First-principles data

LuMoC<sub>2</sub> (lutetium molybdenum carbide) (P6<sub>3</sub>/mmc, hexagonal) was studied in r2SCAN, where its average volume per atom equals 11.9 Å3/atom.

Within rev-vdW-DF2, orthorhombic FTl (Pbcm, orthorhombic) is found to have an average volume per atom of 21.9 Å3/atom. As measured, it has a volume of 21.68 Å³/atom (diffraction).

Within r2SCAN, BaHg<sub>3</sub>Ti<sub>4</sub>O<sub>12</sub> (barium mercury titanium oxide) (Im-3, cubic) is found to have an average volume per atom of 11.7 Å3/atom.

Within r2SCAN, WO<sub>3</sub> (tungsten oxide) (P6, hexagonal) is found to have an average volume per atom of 14.3 Å3/atom. As measured, WO3 (P21/c) has a volume of 13.22 Å³/atom (diffraction).

Within r2SCAN, chalcopyrite GeP<sub>2</sub>Zn is found to have an average volume per atom of 19.9 Å3/atom. In the lab, it shows a volume of 20.05 Å³/atom (diffraction).

Within r2SCAN, Li12MgZn12In4Ge16 (I-43m) is found to have an average volume per atom of 18.9 Å3/atom.

Within r2SCAN, Li<sub>2</sub>LaAlS<sub>4</sub> (lithium lanthanum aluminum sulfide) (I-42m, tetragonal) is found to have an average volume per atom of 20.0 Å3/atom.

Within r2SCAN+rVV10, cubic spinel AgIn<sub>5</sub>S<sub>8</sub> (F-43m, cubic) is found to have an average volume per atom of 22.7 Å3/atom.

BHf<sub>2</sub>Te MAX phase was studied in r2SCAN, where its average volume per atom equals 18.7 Å3/atom.

BeGeSb<sub>2</sub> (I-42d, tetragonal) was studied in r2SCAN+rVV10, where its average volume per atom equals 25.1 Å3/atom.

Within r2SCAN, AlAsIrO<sub>3</sub>Sr<sub>2</sub> (P4/nmm, tetragonal) is found to have an average volume per atom of 15.0 Å3/atom.

As<sub>2</sub>Be<sub>5</sub>Se<sub>3</sub>Zn (C222<sub>1</sub>, orthorhombic) was studied in r2SCAN+rVV10, where its average volume per atom equals 16.8 Å3/atom.

Within r2SCAN, HgSb<sub>2</sub>Si (I-42d, tetragonal) is found to have an average volume per atom of 30.3 Å3/atom.

Within r2SCAN, BiCa<sub>2</sub>O<sub>6</sub>Sb (P2<sub>1</sub>/c, monoclinic) is found to have an average volume per atom of 13.7 Å3/atom.

Within r2SCAN+U, Na2MgMnF6 (R3) is found to have an average volume per atom of 12.2 Å3/atom.

Mg<sub>4</sub>CrS<sub>5</sub> (magnesium chromium sulfide) (C2/m, monoclinic) was studied in r2SCAN, where its average volume per atom equals 17.4 Å3/atom.